YCo intermetallic [Cmcm, orthorhombic] was studied in PET-OMAD-S (machine-learned potential), where its atomic volume equals 19.2 Å3/atom.

Within r2SCAN+rVV10, PdSBr [C2/m, monoclinic] is found to have an atomic volume of 22.8 Å3/atom.

Within LDA, SnH₃BCl₅NSi [P2₁/m, monoclinic] is found to have an atomic volume of 19.2 Å3/atom.

Within SOGGA11, Al₄InP₄Sb [Imm2, orthorhombic] is found to have an atomic volume of 23.0 Å3/atom.

Within MACE-MPA-0 (machine-learned potential), Al₆Rh₂IrCo₂Ru [Pmm2, orthorhombic] (Pmm2 ordering, 17% unlike pairs) is found to have an atomic volume of 12.9 Å3/atom.

lithium tantalum oxide (LiTaO₃) [R-3c, rhombohedral] was studied in SevenNet-l3i5 (machine-learned potential), where its atomic volume equals 11.0 Å3/atom. Experiment gives LiTaO3 (R3c) a volume of 10.57 Å³/atom (293 K, diffraction).

Within r2SCAN, okayamalite (Ca₂B₂SiO₇) (+2% [100] uniaxial strain) is found to have an atomic volume of 10.3 Å3/atom. Experimentally, unstrained Ca2B2SiO7 (P-421m) has a volume of 10.19 Å³/atom (diffraction).

manganese gallium germanide (Mn₆GaGe) [P4/mmm, tetragonal] was studied in HSEsol (remark: doubtful), where its atomic volume equals 15.6 Å3/atom.